Computed values

Nb4As2O [P-6m2], with the lattice vectors of Nb4P2O
functional: GGA-PBEsol
average nearest-neighbor distance ⟨d_NN⟩: 2.243 angstrom
average of the 6 shortest interatomic distances from the As site: 2.534 angstrom

InGaPSb [P3m1], +1% biaxial strain in the (0001) plane
functional: GGA-PBE
remark: without LO-TO splitting
highest optical phonon frequency at Γ: 292 cm⁻¹

Mg2GeSiN4 [Pc], at 10 GPa
functional: SevenNet-0 (machine-learned potential)
mean atomic volume: 10.8 Å3/atom

Fe3Sn [Pm-3m]
functional: PW91
density of electronic states g(E) within roughly 0.2 eV on either side of the Fermi level: 0.799 states/eV per atom
average electron speed at the Fermi level: 2.877 10⁵ m/s
DOS spin polarization near E_F: -22.82 %
maximum local spin moment: 2.323 μB
expt.: Fe3Sn (P63/mmc): ordered moment = 2.2 μB (for Fe, saturation magnetisation)